Calculated properties

According to PET-OMat-S+D3(BJ) (machine-learned potential), YBi2O4Cl (space group P4/mmm, No. 123) (+0.75% biaxial strain in the (110) plane) has an energy relative to the unstrained cell of 0.904 meV/atom and a mean in-plane stress, positive in tension of 1.168 GPa.
According to r²SCAN+rVV10, HfSSe (space group P3m1, No. 156) has a volume of 23.7 Å³/atom.
In the lab, unstrained HgCl (I4/mmm) shows a volume of 27.35 Å³/atom (diffraction). According to rev-vdW-DF2, calomel (HgCl) (-1% biaxial strain in the (100) plane) has a volume of 27.5 Å³/atom.
At the DFT (PBEsol) level, Sn3Ge3Si6N16 (space group P1, No. 1) (-2.25% biaxial strain in the (010) plane, other dimensions held) shows a calculated smallest direct gap of 2.892 eV.
At the PBE+D3 level, In3GaSe2S2 (space group P3m1) shows a calculated band gap of 0.59 eV.
As measured, KZnSb (P63/mmc) has a volume of 31.24 Å³/atom (diffraction). According to DFT-LDA, KZnSb (space group P63mc, No. 186) has a volume of 32.9 Å³/atom.
According to r2SCAN meta-GGA, K4ZnP2 (space group C2221, No. 20) (+4.5% biaxial strain in the (001) plane) (remark: doubtful) has a hole mass (harmonic mean over directions) of 1.530 m_e.
According to PBE0, PbBi2TiO6 (space group R3, No. 146) (-1% biaxial strain in the (0001) plane) (remark: doubtful: the k-points may have missed a band edge, or a crossing of bands) has a calculated smallest direct gap of 4.138 eV.
At the DFT (PBEsol) level, NaInO2 (space group R-3m, No. 166) shows a volume of 12.5 Å³/atom.
At the DFT (PBE) level, V5Pd9As7 (space group Amm2, No. 38) shows a volume of 15.7 Å³/atom.
According to DFT (PBE), Sc3AlO6 (space group Cm, No. 8) has a lattice constant a of 11.43 Å, a lattice constant b of 3.108 Å, a lattice constant c of 6.761 Å, a density of 3.704 g/cm³, a mean distance to the nearest neighbour of 1.979 Å and a β of the conventional cell of 105.8 °.
When PbSnO3 (Fd-3m) at ambient pressure is measured, the band gap is 2.8 eV (powder, UV-vis diffuse reflectance). According to HSE06@PBE, PbSnO3 (space group Pm-3m, No. 221) (at 10 GPa) has a calculated band gap of 3.66 eV.